{"formula": "Cu2FeWSb2", "sg": "P4mm", "case": "+4.5% uniaxial strain along [110]", "xc": "TPSS", "maximum site-projected spin moment [μB]": 2.040}
{"formula": "InAlGa2Se6", "sg": "Cm", "xc": "SevenNet-l3i5 (machine-learned potential)", "polycrystalline shear modulus in the Voigt-Reuss-Hill approximation [GPa]": 10.67, "E_VRH [GPa]": 27.05, "Poisson's ratio (Voigt–Reuss–Hill average)": 0.268, "longitudinal wave velocity of the polycrystalline aggregate [km s⁻¹]": 2.674, "transverse acoustic velocity v_T in polycrystalline form [km s⁻¹]": 1.506, "Θ_D (elastic) [K]": 167.0}
{"formula": "FeRb2CsF5", "sg": "P4/mbm", "xc": "r2SCAN", "maximum site-projected spin moment [μB]": 3.700}
{"formula": "PtPd3CuAl3", "sg": "P4mm", "xc": "PBE", "average volume per atom [Å^3/atom]": 14.3}
{"formula": "CuSbF2Cl2", "sg": "P4mm", "xc": "PBE+D3(BJ)", "unit cell dimension a [Å]": 3.657, "unit-cell parameter c [Å]": 7.985, "density ρ [g/cm^3]": 4.574, "mean NN distance [Å]": 2.300}
{"formula": "Al6WTi", "sg": "Cmmm", "xc": "EAM (force field)", "remark": "doubtful: it relaxed to a cell whose proportions differ from the given one's by over 8%", "lowest zone-centre optic mode frequency (negative when imaginary) [cm^-1]": 50.69}
{"formula": "alpha-quartz SiO2", "sg": "P3121", "case": "-1% uniaxial strain along [0001]", "xc": "PBEsol", "mean lateral strain ε_lat [%]": 0.130}
{"formula": "LiCoF4", "sg": "P21/c", "xc": "RPBE", "remark": "not the ground state", "magnetization M [μB/atom]": 0.67}
{"formula": "rhombohedral Sb", "sg": "R-3m", "case": "at 0.5 GPa", "xc": "PBEsol", "remark": "doubtful: the k-mesh, or the interpolation on it, may be too coarse", "density of states within about 0.2 eV of the Fermi energy [states/eV per atom]": 0.078}
{"formula": "Si2GeSn", "sg": "P-4m2", "case": "-2.4% biaxial strain in the (001) plane", "xc": "PBE", "average volume per atom [Å^3/atom]": 24.3}
{"formula": "InGa7Se4S4", "sg": "Cm", "xc": "PBE+D3", "average volume per atom [Å^3/atom]": 24.5}
{"formula": "CdPb5O6", "case": "sheet, +1% uniaxial strain in its plane, at right angles to a shortest lattice vector, other dimensions held", "xc": "PW91", "electron affinity χ [eV]": 2.32}
{"formula": "Mn2Sr3O8", "sg": "R-3m", "xc": "PET-OMat-S (machine-learned potential)", "average volume per atom [Å^3/atom]": 14.2}
{"formula": "strontium titanate", "sg": "P4mm", "xc": "PBEsol", "unit cell dimension a [Å]": 3.888, "unit-cell parameter c [Å]": 3.903, "density ρ [g/cm^3]": 5.163, "mean NN distance [Å]": 2.073, "shortest Sr–neighbor distance in the first coordination shell [Å]": 2.708, "distance from strontium to the furthest atom in its first coordination sphere [Å]": 2.802, "experiment": "SrTiO3 (cubic perovskite, Pm-3m): density = 5.116 g/cm³ (X-ray density)"}
{"formula": "Ga4PSb2As", "sg": "Pm", "xc": "HSE06", "theoretical bandgap energy [eV]": 0.80}
{"formula": "ordered CdS0.5Se0.5", "sg": "R3m", "xc": "LDA", "average volume per atom [Å^3/atom]": 25.9}
{"formula": "Zn3Pb5S7Se", "sg": "P3m1", "xc": "HSE06@PBE", "theoretical smallest direct gap [eV]": 1.827}
{"formula": "zirconium nitride", "sg": "Fm-3m", "case": "on the lattice of TiN", "xc": "PBEsol", "mean NN distance [Å]": 2.105, "average Zr-site bond length (6 nearest neighbors) [Å]": 2.105}
{"formula": "LiHTa2O6", "sg": "R3", "case": "at 10 GPa", "xc": "PBE0@PBE", "theoretical smallest direct gap [eV]": 6.218}
{"formula": "L12 Pt3Sn", "sg": "Pm-3m", "case": "at 7.5 GPa", "xc": "MACE-MPA-0 (machine-learned potential)", "average volume per atom [Å^3/atom]": 16.1, "experiment": "Pt3Sn (Pm-3m) at ambient pressure: volume = 16.00 Å³/atom (diffraction)"}
{"formula": "LaSb2", "sg": "Cmce", "case": "+2.4% biaxial strain in the (001) plane", "xc": "PBEsol", "average volume per atom [Å^3/atom]": 30.0}
{"formula": "2H-copper gallium oxide", "sg": "P6_3/mmc", "xc": "AM05", "theoretical smallest direct gap [eV]": 1.686, "experiment": "CuGaO2 (Pna21): optical gap = 1.47 eV (at an unstated temperature, by diffuse reflectance, on a powder)"}
{"formula": "filled skutterudite Os4EuSb12", "case": "+1% uniaxial strain along [111]", "xc": "CHGNet 0.3.0 (machine-learned potential)", "average volume per atom [Å^3/atom]": 24.8}
{"formula": "TaMo3Se8", "sg": "P-6m2", "case": "+1.6% biaxial strain in the (0001) plane, other dimensions held", "xc": "GFN1-xTB (tight binding)", "theoretical bandgap energy [eV]": 0.00}